When CuSbTe2 (space group P63mc) is calculated with DFT-HSE06, the calculated lowest direct bandgap is 0.80 eV. When tetragonal ZrPtAu (space group I4mm, no. 107) is calculated with r2SCAN+rVV10, the ΔE_f is -1.0 eV/atom. We ran our DFT code (r2SCAN) on SnO2 grown at 600 °C with anion share 1, incorporating 15% GeO2 and 10^15.4 nitrogen atoms per cm³ and found that its E_F at 300 K is 1.44 eV and its supersaturation in energy terms is 3.05 eV. When silicon in germanium (001) strained by +1% and exposed to bismuth at Δμ = −0.05 eV is calculated with VASP (PBE), the surface formation energy is 0.317 J/m^2, the chemical potential Δμ at clearing is -0.582 eV, the averaged surface stress is -0.00032 N/m, the margin to a phase boundary is 0.53 eV and the energy of segregation is 0.0871 eV. We ran DFT-r2SCAN on CsIr2Si2 (space group I4/mmm) and found that its ρ_calc is 7.84 g/cm^3, its energy relative to competing phases is 82 meV per atom, its cohesive energy is 5.36 eV/atom and its N(E_F) is 0.49 per eV per atom. We ran r2SCAN+rVV10 on breithauptite (nickel antimonide) (space group P6_3/mmc, no. 194) and found that its ΔE_f is -0.3 eV/atom. As measured, it has a formation enthalpy of -66 kJ/mol (298 K, thermochemical tables). We ran DFT-r2SCAN on a (2-1-12) slab of trigonal Ta2N (ditantalum nitride) (space group P-31m, no. 162) and found that its surface energy σ is 3.0 J/m^2. We ran VASP (PBE+U) on antimony in GaN and found that its energy of the defect level above the VB edge is 0.8243 eV, its classical barrier for hole capture is 0.306 eV, its T_peak (DLTS) is 472 K and its radiative electron capture coefficient is 2.43 10⁻¹³ cm³/s. When rhombohedral YI3 (yttrium(III) iodide) (space group R-3, no. 148) is calculated with DFT-HSE06, the calculated energy gap is 3.8 eV. We ran r2SCAN+rVV10 on CsPtGe3 (space group I4mm) and found that its ρ_calc is 8.03 g/cm^3, its energy relative to competing phases is 174 meV per atom, its cohesive energy is 3.98 eV/atom and its N(E_F) is 0.49 per eV per atom. When monoclinic BiBO3 (bismuth orthoborate) (space group P2_1/c, no. 14) is calculated with DFT-r2SCAN, the net magnetization is 0.0 μB per atom. When cubic Ba2PtTiO6 (space group Fm-3m, no. 225) is calculated with DFT-r2SCAN, the ρ_calc is 7.91 g/cm^3, the energy relative to competing phases is 19 meV per atom and the cohesive energy is 5.71 eV/atom. When Zn ZIF with Cl at position 2 and H at 4 and 5 is calculated with our DFT code (PBE-D4), the bulk modulus K is 8.42 GPa, the low-frequency dielectric constant is 2.08 and the mass density (ρ) is 1.08 g/cm^3. We ran r2SCAN+rVV10 on Nd2Te5 (space group Cmcm) and found that its E_exfol is 21.7 meV/Å² and its exfoliation energy excluding the vdW contribution is 5.4 meV/Å². When D022 tantalum trialuminide(001) is calculated with r2SCAN+rVV10, the surface energy σ is 2.4 J/m^2. When the +0.5%-strained AlN/GaN heterojunction with Sc on its 14 ML barrier and In incorporated in channel monolayer 3 is calculated with DFT-PBEsol (remark: planes in order from the GaN), the sheet carrier density n_s is 52.0 10¹²/cm², the minimum intralayer buckling δ_min of the nitride planes is 0.54 Å, the depth of the confined electron gas is 5.32 Å and the intersubband energy separation ΔE is 0.988 eV. We ran DFT-r2SCAN on orthorhombic LiMgPd (space group Amm2, no. 38) (spin-restricted) and found that its ΔE_f is -0.5 eV/atom. When NbPt2 (space group Immm) is calculated with DFT-PBE, the atomic volume is 16 Å3/atom. In experiments on it, the volume is 15.60 Å³/atom (diffraction). When monoclinic K4SiO4 (potassium orthosilicate) (space group C2/c, no. 15) is calculated with DFT-r2SCAN, the ρ_calc is 2.60 g/cm^3, the energy relative to competing phases is -43 meV per atom and the cohesive energy is 4.37 eV/atom. We ran G₀W₀@r2SCAN (with r2SCAN's spin-orbit coupling added) on hexagonal lanthanum oxysulfide and found that its calculated minimum direct band gap (G0W0+SOC) is 5.37 eV and its calculated E_g,dir − E_g (G0W0+SOC) is 0.73 eV. When orthorhombic Li2ZnCl4 (dilithium tetrachlorozincate) (space group Cmmm, no. 65) is calculated with DFT-r2SCAN, the calculated energy gap is 5.0 eV. We ran vdW-DF3-opt2 on monoclinic BiBrCl6(111) (space group C2, no. 5) and found that its surface energy σ is 0.1 J/m^2. When BaSrSi2O6 (space group P21) is calculated with DFT-r2SCAN, the ΔE_f is -3.2 eV/atom. When triclinic B4O5S (space group P1, no. 1) is calculated with a learned potential, harmonic, on a structure that the potential relaxed and DFT didn't, the minimum optical mode frequency at Γ from a machine-learning force field (MLFF, imaginary modes negative) is 100 1/cm, the MLIP highest zone-center phonon frequency without the non-analytical correction is 1497 1/cm, the lowest cell-doubling zone-boundary phonon frequency (MLIP, imaginary modes shown as negative) is 19 1/cm, the most negative phonon frequency (MLIP, 0 if no imaginary modes) is 0 1/cm, the MLIP maximum phonon frequency is 1575 1/cm and the mean phonon frequency ⟨ω⟩ (MLIP) is 669 1/cm. When RaPd3 (space group P-62m) is calculated with DFT-r2SCAN, the ΔE_f is -0.3 eV/atom. When hexagonal RbAs4O6I (space group P6/mmm, no. 191) is calculated with DFT-HSE06, the calculated lowest direct bandgap is 4.20 eV. When SiO2: α-quartz with 2 O removed, structure 537be4 is calculated with our DFT code (PBEsol), the relative energy (starting structure = 0) is 0.06 eV. When K2NiF4-type Sr2HfO4 is calculated with DFT-r2SCAN, the ρ_calc is 6.51 g/cm^3, the energy relative to competing phases is 25 meV per atom and the cohesive energy is 6.48 eV/atom. When cubic WTc2As (space group Fm-3m, no. 225) is calculated with r2SCAN+rVV10, the calculated energy gap is 0.0 eV. We ran DFT-r2SCAN on tetragonal PrFe2P2 (space group I4/mmm, no. 139) (spin-restricted) (remark: 4f levels left out) and found that its calculated energy gap is 0.0 eV. We ran DFT-PBE on tetragonal BaY3In4(001) (space group P4/mmm, no. 123) and found that its work function is 2.0 eV. We ran DFT-r2SCAN on KBa2VO5 (space group I4/mcm) and found that its ρ_calc is 4.66 g/cm^3, its energy relative to competing phases is 58 meV per atom and its cohesive energy is 5.44 eV/atom.